Task: estimate the r2SCAN meta-GGA result for LaSc2N3 (P2_1/m).
Answer: volume 15 Å³/atom

Q: What does r2SCAN+U give for CoScZrO5 (Pbca)?
A: The volume is 11 Å³/atom.

Task: estimate the r2SCAN+U result for TlFeO(CO3) (Pca2_1).
Answer: volume 14 Å³/atom

Task: estimate the r2SCAN+rVV10 result for GaSnTaO6 (P42nm).
Answer: volume 11 Å³/atom

Task: estimate the r2SCAN meta-GGA result for ordered CsGe0.5Si0.5 (C2/c).
Answer: volume 40 Å³/atom

Q: What does r2SCAN meta-GGA give for ZnGa2TiO6 (Pna21)?
A: The volume is 10 Å³/atom.

Q: What does r2SCAN meta-GGA give for Hf5Nb3 (Im-3m)?
A: The volume is 21 Å³/atom.

Q: What does r2SCAN+rVV10 give for La2Zn3P4 (P6_3/mmc)?
A: The volume is 22 Å³/atom.

Task: estimate the r2SCAN meta-GGA result for Zr2GeO6 (C2/c).
Answer: volume 11 Å³/atom

When WO3 (P4/ncc) is measured, the volume is 13.74 Å³/atom (diffraction).
Task: estimate the r2SCAN+rVV10 result for tetragonal WO3 (P4/ncc).
Answer: volume 13 Å³/atom

Task: estimate the r2SCAN meta-GGA result for Mg4TaN4 (C2/m).
Answer: volume 12 Å³/atom

Q: What does r2SCAN meta-GGA give for Zr3C (P3m1)?
A: The volume is 19 Å³/atom.